First-principles data

BaW2O6 in Cmcm, temperature: 300, mass of: Ba, mass: 1.0 | Boltzmann equation in r2SCAN, with Ba's mass set to 1 (remark: without scattering by electrons; metallic, and in good metals electrons carry most of the heat; the lattice part leaves out scattering by electrons, so may be too high) | κL along b at 300 K (r2SCAN, phonon BTE, modified mass for one element) 15.14 W m⁻¹ K⁻¹ | c-axis lattice thermal conductivity at 300 K from the Boltzmann transport equation in r2SCAN with the atomic mass of one element altered 31.80 W m⁻¹ K⁻¹
rutile chromium dioxide in P4_2/mnm | r2SCAN+U | volume 9.5 Å^3/atom; vs experiment: volume 9.50 Å³/atom (diffraction)
MgRhP in P-62m | G₀W₀@r2SCAN | G0W0 quasiparticle lifetime of electrons 2 eV above the Fermi level 6.2 fs | hot-electron inelastic mean free path at 2 eV calculated with G0W0 3.0 nm | hot-electron inelastic mean free path at 5 eV calculated with G0W0 1.3 nm | G0W0 hole lifetime at 2 eV 7.0 fs | inelastic mean free path (IMFP) of 2 eV holes from G₀W₀ 1.4 nm
InMoO3 in P-1, temperature: 300 | Boltzmann equation in PET-OMat, on a structure that the potential relaxed and DFT didn't | average phonon linewidth-to-frequency ratio at 300 K from the Boltzmann transport equation with a machine-learned interatomic potential 3.28 % | coherence fraction κC/κL at 300 K (MLIP, BTE) 14.46 % | relative contribution of four-phonon processes to the scattering of heat-carrying modes at 300 K, from the Boltzmann transport equation with a machine-learned potential 14.8 % | phonon mean free path at which the normalized cumulative κL reaches 0.5 (BTE with an MLFF, T = 300 K) 20.3 nm
La4Bi2O9 in P1 | r2SCANh | calculated lowest direct bandgap 3.72 eV | calculated band gap with SOC 3.40 eV | ρ 6.24 g/cm^3 | signed distance to the hull of all other phases (positive above) 100 meV/atom
La3HgO2 in C2/m | r²SCAN | compression modulus 43 GPa
Sb2Te3 (antimony telluride) in R-3m, (0001) slab | r2SCAN+rVV10 | surface energy γ 0.17 J/m²
Sc2GeSe in I41/amd, temperature: 300, grain: 20 | Boltzmann equation in the hybrid HSE06 | mean ratio of phonon linewidth to phonon frequency at 300 K from the Boltzmann equation with HSE06 force constants 0.56 % | relative coherence contribution to the lattice thermal conductivity at 300 K (BTE, HSE06) 2.35 %
TiIn in P4/mmm | r²SCAN | compression modulus 94 GPa
SnSi2S6 in C2/c | r2SCAN+rVV10 | formation energy -0.61 eV atom⁻¹
MgTi2O4 in I4_1/a | r2SCAN+U | ρ 3.89 g/cm^3 | signed distance to the hull of all other phases (positive above) -13 meV/atom; vs experiment: MgTi2O4 (spinel, Fd-3m): density 4.05 g/cm³ (pycnometry)
Hf2Sn(010) surface in Pnma | r²SCAN | surface energy γ 1.65 J/m²